Compound; Symmetry; Case; Functional; Remark; Result; observed
hexagonal close-packed Rh; -; +2.4% uniaxial strain along [11-20]; GFN1-xTB (tight binding); -; volume 14.5 Å³ per atom; unstrained Rh (Fm-3m): volume = 13.75 Å³/atom (diffraction)
defect chalcopyrite CdGa2Te4; I-4, no. 82; +2% biaxial strain in the (100) plane, other dimensions held; PW91; -; hole mass (harmonic mean over directions) 0.214 m_e; -
monoclinic Ag3Cu3Sn2; Pm, no. 6; -; DFT-PBE; -; lowest optical phonon at the zone centre (negative if imaginary) 73.33 cm⁻¹; -
monoclinic PtPdTe2Se2; Pm, no. 6; -; MACE-MPA-0 (machine-learned potential); -; lowest optical phonon at the zone centre (negative if imaginary) 70.62 cm⁻¹; -
Zn3InMnO6; Cm; -; PBE+U; -; "lattice constant a 5.832 Å; lattice constant b 3.396 Å; lattice constant c 13.90 Å; β of the conventional cell 98.00 °"; -
tetragonal SrHg2As2; I4/mmm, no. 139; -; PET-OMat-S (machine-learned potential); -; energy of formation -0.32 eV per atom; -
tetragonal SrCaTi2O6; I-42m, no. 121; -; PBE0; -; theoretical band gap 4.48 eV; -
KFe2O3; C2/m; -; PBE+U; -; "lattice constant a 10.38 Å; lattice constant b 6.139 Å; lattice constant c 7.153 Å; β of the conventional cell 118.4 °"; -
CuAu-I GaAlAs2; -; -1% uniaxial strain along [001]; GFN1-xTB (tight binding); -; volume 22.7 Å³ per atom; -
w-BN; P6_3mc, no. 186; -1% biaxial strain in the (10-10) plane; PET-OMAD-S (machine-learned potential); -; "energy relative to the unstrained cell 3.618 meV/atom; mean in-plane stress, positive in tension -10.15 GPa"; -
tetragonal KLaCr2O6; P4/mmm, no. 123; at 8 GPa; PET-OMat-S (machine-learned potential); -; volume 11.1 Å³ per atom; -
orthorhombic YGa2InN4; Pmm2, no. 25; -; DFT-PBE; -; theoretical band gap 0.00 eV; -
monoclinic Hf2ZrS6; C2/m, no. 12; -; DFT-PBEsol; doubtful; mean electron mass 0.55 electron masses; -
β-InSe; -; -0.8% biaxial strain in the (0001) plane; PBE+D3; -; volume 30.1 Å³ per atom; -
Lu4Ti3O12; R-3; -3% biaxial strain in the (0001) plane; DFT-PBEsol; -; "energy relative to the unstrained cell 26.44 meV/atom; mean in-plane stress, positive in tension -12.78 GPa"; -
rhombohedral VNbSiN; R3m, no. 160; -; rSCAN; -; "density of states within about 0.2 eV of the Fermi level 0.909 states/eV per atom; mean Fermi velocity 3.055 10⁵ m/s"; -
double perovskite Ba2CaIrO6; -; +2.4% uniaxial strain along [001], other dimensions held; DFT (r2SCAN); not the ground state; largest spin moment on one atom 1.623 μB; -
cubic NiSi; F-43m, no. 216; at 12 GPa; PBE+SOC; -; volume 15.5 Å³ per atom; NiSi (Pnma) at ambient pressure: volume = 12.15 Å³/atom (diffraction)
trigonal YSc2N3; P-3m1, no. 164; -3% biaxial strain in the (0001) plane; DFT-PBEsol; -; "lattice constant a 3.159 Å; lattice constant c 8.090 Å; density 5.245 g/cm³; mean distance to the nearest neighbour 2.252 Å; shortest distance from Sc to its first shell of neighbours 2.234 Å; longest distance from Sc to its first shell of neighbours 2.235 Å"; -
orthorhombic Mg2Zn3SeTe4; Imm2, no. 44; -; PET-MAD-S 1.6 (machine-learned potential); -; lowest optical phonon at the zone centre (negative if imaginary) 41.17 cm⁻¹; -
rock-salt InN; -; -; DFT (LDA); -; density of states within about 0.2 eV of the Fermi level 0.036 states/eV per atom; -
TaCoRe; P3m1; -; RPBE; -; net moment 0.72 μB per atom; -
orthorhombic GeSi2O6; C222, no. 21; -; DFT (r2SCAN); doubtful: it includes the strain energy of another functional's geometry; energy of formation -2.59 eV per atom; -
orthorhombic WAl; Cmmm, no. 65; -; DFT (r2SCAN); -; "density 11.52 g/cm³; mean distance to the nearest neighbour 2.687 Å; lattice constant a 3.263 Å; lattice constant b 4.361 Å; lattice constant c 4.269 Å; mean distance from the W site to its 14 nearest neighbours 2.884 Å"; -